Formula, Symmetry, System, experiment, Theory, Result
Sr3CaPtO6, "R-3c, no. 167", at 600 kelvin, -, r2SCAN, median mean free path of heat-carrying phonons 11 nm; thermal-conductivity-weighted median phonon group velocity 2.9 km/s; median τph (heat carriers) 3.4 ps
RbZn2(BO3)Br2, "R32, no. 155", -, -, r2SCAN, phonon cutoff frequency 1329 cm-1; highest LO phonon frequency at Γ 1311 cm-1; DOS-weighted average phonon frequency ωav 338 cm-1; Debye temperature θD from the average phonon frequency 648 K; largest gap in the phonon spectrum 285 cm-1; zero-point energy (ZPE) 62.8 meV atom⁻¹
CoMn5O12, "C2/m, no. 12", -, -, r²SCAN+U+rVV10, Co RMS displacement per axis at 0 K 0.035 angstrom; Mn RMS displacement per axis at 0 K 0.036 angstrom; O RMS displacement per axis at 0 K 0.050 angstrom
BaGe2F6, "C2/c, no. 15", -, -, r2SCAN, frequency ω of the strongest infrared-active mode 408 cm-1; intensity of the strongest infrared line 570 km/mol; total infrared absorption intensity 2301 km/mol; highest LO frequency of the IR-active modes 580 cm-1
UVSe3, "Pnma, no. 62", at 300 kelvin, -, r2SCAN, median mean free path of heat-carrying phonons 22 nm; thermal-conductivity-weighted median phonon group velocity 1.7 km/s; median τph (heat carriers) 12 ps
Cu3PS4 (copper thiophosphate), "I-42m, no. 121", -, Cu3PS4 (Pmn21): volume 17.52 Å³/atom (diffraction), r2SCAN, atomic volume 17.2 Å3/atom
Zn2Fe3CrO8, "R-3m, no. 166", at 600 kelvin, -, r²SCAN+U, lattice thermal conductivity κL 9.8 W/m-K; lattice thermal conductivity κl in the absence of isotopic disorder 9.9 W/m-K; κph with boundary scattering for 100 nm grains 5.6 W/m-K; thermal diffusivity of the lattice 2.7 mm²/s; CV per unit volume 3.62 MJ/(m³ K); heat-capacity-weighted relative anharmonic linewidth (% of phonon frequency) 3.2
CuGaTeSe, "I212121, no. 24", -, -, r²SCAN+rVV10, root mean square displacement (RMSD) of Te along the crystallographic a axis at 298 K 0.098 angstrom; √⟨u_b²⟩ of Te at 298 K 0.101 angstrom; √⟨u_c²⟩ of Te at 298 K 0.099 angstrom; root mean square displacement (RMSD) of Se along the crystallographic a axis at 298 K 0.100 angstrom; √⟨u_b²⟩ of Se at 298 K 0.100 angstrom; √⟨u_c²⟩ of Se at 298 K 0.100 angstrom